First-principles data

Task: estimate the PBEsol result for ordered Hf0.25Zr0.75O2 in Cmmm, no. 65.
Answer: longest distance from Zr to its first shell of neighbours 2.197 Å

Q: What does PBE give for In3Ga2AlN6 in Cm, no. 8?
A: The mean distance from the N site to its 4 nearest neighbours is 2.071 Å.

Task: estimate the PBEsol result for Fe3B in Cmcm.
Answer: density 7.969 g/cm³, mean distance to the nearest neighbour 2.074 Å, lattice constant a 2.827 Å, lattice constant b 8.067 Å, lattice constant c 6.519 Å and mean distance from the Fe site to its 2 nearest neighbours 2.082 Å
Measurements on Fe3B (tetragonal, I-4) find a density of 7.3 g/cm³ (theoretical density).

Q: What does r2SCAN give for ordered Si0.625Ge0.375 in P-43m, no. 215 (remark: without LO-TO splitting)?
A: The highest zone-center phonon frequency is 474 cm⁻¹.

Q: What does PBE give for Ag2Ni3Sn2 in C2/m, no. 12 (+1.5% uniaxial deformation along [010])?
A: The volume is 17.7 Å³ per atom.

Task: estimate the PBE+U result for K6Ni2O5 in C2/m.
Answer: computed gap between filled and empty bands at the mesh's k-points, which can be wider than the band gap (0 if under 0.1 eV) 1.95 eV

Q: What does SevenNet-0 (machine-learned potential) give for Mg2HfGeO6 in R3, no. 146?
A: The volume is 10.9 Å³ per atom.

Q: What does GFN1-xTB (tight binding) give for NbPt3S6Se2 in P2/m, no. 10 (under biaxial strain of -2% in the (100) plane)?
A: The density of states within about 0.4 eV of the Fermi level is 0.655 states/eV per atom, the energy relative to the unstrained cell is 0.543 meV/atom and the mean in-plane stress, positive in tension is -0.274 GPa.

Task: estimate the PBEsol result for CoPt in P4/mmm (on the lattice of PdPt).
Answer: mean distance to the nearest neighbour 2.750 Å and mean distance from the Co site to its 12 nearest neighbours 2.751 Å

Q: What does r2SCAN give for Cu12Sn3Sb in Pmm2, no. 25 ((001) biaxial strain, ε_∥ = +1.5%, ε_⊥ = 0) (remark: doubtful)?
A: The energy relative to the unstrained cell is 4.757 meV/atom.

Task: estimate the rigid-ion Morse (force field) result for B4 MgO (applied [11-20]–[1-100] shear of +1.5%).
Answer: energy relative to the unstrained cell 0.233 meV/atom and shear stress 0.413 GPa

Task: estimate the r2SCAN+D3(BJ)-ATM result for K2S3 in Cmc21, no. 36 (under biaxial strain of -3% in the (001) plane).
Answer: volume 25.7 Å³ per atom
Measurements on unstrained K2S3 (Cmc21) find a volume of 27.08 Å³/atom (diffraction).

Task: estimate the PBEsol result for ZrP2 in Pnma, no. 62 (-1.5% axial strain along [010] at fixed cross-section).
Answer: energy relative to the unstrained cell 2.742 meV/atom and uniaxial stress, positive in tension -3.598 GPa

Q: What does PBE give for Co2SiGe in Pmc21?
A: The lattice constant a is 3.045 Å, the lattice constant b is 6.083 Å, the lattice constant c is 5.372 Å, the density is 7.295 g/cm³, the mean distance to the nearest neighbour is 2.310 Å and the shortest distance from Ge to its first shell of neighbours is 2.334 Å.

Q: What does PBEsol give for SnWO5 in Pm (+2.4% uniaxial strain along [100])?
A: The energy relative to the unstrained cell is 3.149 meV/atom and the uniaxial stress, positive in tension is 3.166 GPa.

Q: What does PBEsol give for NbMoN2 in P-3m1 (remark: without LO-TO splitting)?
A: The highest zone-center phonon frequency is 611 cm⁻¹.